Computed values

According to r²SCAN, Sn4Ga2Mn6Zr in No. 191 has a net magnetization of 0.00 Bohr magnetons per atom.
According to r²SCAN, Cd5TeS4 in No. 119 has a net magnetization of 0.00 Bohr magnetons per atom.
According to r²SCAN, Co5Si3 in No. 193 has a net magnetization of 0.59 Bohr magnetons per atom.
According to r2SCAN+rVV10, In3Te in R-3m has a net magnetization of 0.00 Bohr magnetons per atom.
At the r²SCAN level, Pd7Fe5 in No. 12 shows a net magnetization of 1.48 Bohr magnetons per atom.
At the r²SCAN level, V2Ti in No. 139 shows a net magnetization of 0.00 Bohr magnetons per atom.
At the r2SCAN+rVV10 level, V3W3Si2 in R32 shows a net magnetization of 0.00 Bohr magnetons per atom.
At the r²SCAN level, VCdO3 in No. 62 (remark: the magnetic order is undecided) shows a net magnetization of 0.20 Bohr magnetons per atom. In experiments on it, the net moment is 0.2 μB/atom (roughly, at 2 K, by SQUID magnetometry, on a polycrystal).
At the r²SCAN level, Rb2LiRuH6 in P-3m1 (remark: the magnetic order is undecided) shows a net magnetization of 0.10 Bohr magnetons per atom.
According to r²SCAN, tetragonal double perovskite barium yttrium tantalate has a net magnetization of 0.00 Bohr magnetons per atom.
At the r²SCAN level, PbInBa in No. 62 shows a net magnetization of 0.00 Bohr magnetons per atom.
According to r²SCAN, Sn4AuK3 in No. 59 has a net magnetization of 0.00 Bohr magnetons per atom.
According to r²SCAN, Dy3Ni6Al2 in Im-3m (remark: 4f moments left out) has a net magnetization of 0.00 Bohr magnetons per atom.
According to r2SCAN+rVV10, BaSiTe3 in P-1 has a net magnetization of 0.00 Bohr magnetons per atom.
According to r²SCAN, Al2NiMn in No. 139 has a net magnetization of 0.00 Bohr magnetons per atom. In the lab, Ni0.5Mn0.5Al (alloy, Pm-3m) shows a saturation moment per atom of 0.385 μB (4 K, vibrating sample magnetometry).
According to r²SCAN, SrMg2N2 in P-3m1 has a net magnetization of 0.00 Bohr magnetons per atom.
At the HSE level, RhNiLu2O6 in No. 14 shows a net magnetization of 0.10 Bohr magnetons per atom.
At the HSE level, LaNd3O6 in R-3 (remark: 4f moments left out) shows a net magnetization of 0.00 Bohr magnetons per atom.
At the r2SCAN+U level, Zn2VO4 in Imma shows a net magnetization of 0.00 Bohr magnetons per atom.
At the GGA-PBEsol level, V5Ge4 in No. 62 (remark: the magnetic order is undecided) shows a net magnetization of 0.05 Bohr magnetons per atom.
At the r²SCAN level, Bi2CuO4 in P4/ncc shows a net magnetization of 0.00 Bohr magnetons per atom.
At the r2SCAN+rVV10 level, YNa2KBr6 in No. 146 shows a net magnetization of 0.00 Bohr magnetons per atom.
At the r2SCAN+rVV10 level, LiC3H2N7·H2O in No. 2 shows a net magnetization of 0.00 Bohr magnetons per atom.
According to r²SCAN, Mg2BaO3 in No. 12 has a net magnetization of 0.00 Bohr magnetons per atom.
According to r2SCAN+rVV10, Bi2Pb5S8 in No. 164 has a net magnetization of 0.00 Bohr magnetons per atom.
According to r²SCAN, Ag2BeSiS4 in I-4 has a net magnetization of 0.00 Bohr magnetons per atom.
According to r2SCAN+rVV10, GaZn2AgSe4 in No. 121 has a net magnetization of 0.00 Bohr magnetons per atom.
According to r²SCAN, M-Ta3LiO8 has a net magnetization of 0.00 Bohr magnetons per atom.
According to r²SCAN, LaBi2O4Br in P21/c has a net magnetization of 0.00 Bohr magnetons per atom.
According to r²SCAN, Cd2HgMgS4 in No. 121 has a net magnetization of 0.00 Bohr magnetons per atom.
According to r²SCAN, VZrSi in No. 129 (remark: the magnetic order is undecided) has a net magnetization of 0.00 Bohr magnetons per atom.
According to r²SCAN, CoAsS in Pca21 has a net magnetization of 0.00 Bohr magnetons per atom.